First-principles data

In the lab, Fe3GeTe2 (P63/mmc) shows a saturation moment per atom of 0.7391 μB (2 K, vibrating-sample magnetometry).
Q: What does DFT-r2SCAN give for FGT (P6$_3$/mmc) (remark: the magnetic order is undecided)?
A: The magnetic moment is 1.18 Bohr magnetons per atom.

Task: estimate the DFT-r2SCAN result for Fe$_4$NiP (P3m1).
Answer: calculated density 7.71 g/cm³, energy above the convex hull of competing phases 98 meV/atom, cohesive energy 4.58 eV/atom and total DOS at the Fermi energy 0.31 per eV per atom

Task: estimate the DFT-r2SCAN result for Mn2Se3 (P-3m1).
Answer: mean atomic volume 21.7 Å³ per atom

Q: What does DFT-HSE06 give for Li$_3$AgC$_4$ (R32)?
A: The calculated min. direct gap is 4.38 eV.

Q: What does DFT-r2SCAN give for LaNi$_2$Si$_5$ (P4mm)?
A: The calculated density is 5.34 g/cm³, the energy above the convex hull of competing phases is 59 meV/atom, the cohesive energy is 5.06 eV/atom and the total DOS at the Fermi energy is 0.24 per eV per atom.

Q: What does DFT-r2SCAN give for CoNiPd$_2$Sn$_4$ (P2/m)?
A: The modulus of rigidity (G) is 40 GPa and the E is 108 GPa.

Task: estimate the r2SCAN+rVV10 result for Li$_2$TiTe$_3$ (C2/m).
Answer: magnetic moment 0.00 Bohr magnetons per atom

Task: estimate the DFT-HSE06 result for Be$_3$CrN$_4$ (Pmn2$_1$).
Answer: calculated min. direct gap 3.15 eV